Formula; Symmetry; System; Functional; Remark; Result; experiment
cubic rubidium cadmium fluoride; #221; lattice parameters set to CsCdF3 values; HSE06; -; calculated smallest direct gap 6.338 eV; -
orthorhombic Sn2CuAg3; #71; -; PBEsol; -; energy of formation 0.03 eV/atom; -
monoclinic indium metaphosphate; #9; under biaxial strain of -1% in the (001) plane; r2SCAN; -; "lattice constant a 13.48 Å; lattice constant b 6.545 Å; lattice constant c 9.724 Å; density 3.420 g/cm³; mean distance to the nearest neighbour 1.554 Å; shortest distance from O to its first shell of neighbours 1.476 Å"; unstrained InP3O9 (monoclinic, Cc): density = 3.44 g/cm³ (calculated from lattice parameters)
Na2Nb3S6; R32; +2% uniaxial strain along [0001], other dimensions held; PBEsol; -; "mean distance to the nearest neighbour 2.542 Å; shortest distance from Nb to its first shell of neighbours 2.468 Å; longest distance from Nb to its first shell of neighbours 2.479 Å"; -
tetragonal Sn6Ni3Pr2; #107; -; PBE; -; volume 23.1 Å³/atom; -
orthorhombic magnesium silicon nitride; #33; -; PBE0@PBE; -; calculated smallest direct gap 6.637 eV; MgSiN2 (Pna21): smallest direct gap = 6.35 eV (film, optical transmittance)
rhombohedral PbSiSb2; #160; -; LDA; -; volume 33.3 Å³/atom; -
rhombohedral Al2Cu4Ni; #160; +2.25% (0001) biaxial strain, out-of-plane dimension fixed; PET-OMat-S (machine-learned potential); -; "energy relative to the unstrained cell 10.67 meV/atom; mean in-plane stress, positive in tension 5.706 GPa"; -
wurtzite gallium phosphide; #186; uniaxial strain ∥ [11-20]: -0.5%; PBEsol; -; mean transverse strain 0.107 %; -
trigonal ordered Mg2Ge0.5Si0.5O4; #156; -; HSE06@PBE; -; calculated band gap 5.61 eV; -
monoclinic ZrSrC2I2; #8; under biaxial strain of +2.4% in the (001) plane; PBEsol; -; calculated band gap 0.00 eV; -
trigonal Ga3SbAs2; #156; -; r2SCAN; -; bulk modulus 65 GPa; -
hexagonal Cu2La; #191; -; PBE; -; lowest optical phonon at the zone centre (negative if imaginary) 123.7 cm⁻¹; -
monoclinic ordered Ga1.5Al0.5NP; #8; uniaxial strain ∥ [010]: -1.6%; PET-OMat-S (machine-learned potential); -; volume 15.6 Å³/atom; -
cubic PbSi; #216; -; MS2; doubtful; density of states within about 0.2 eV of the Fermi level 0.056 states/eV per atom; -
Ta3Se2S4; -; 2D sheet, lattice parameters set to Mo3Se2S4 values; PBE; -; density of states within about 0.2 eV of the Fermi level 0.764 states/eV per atom; -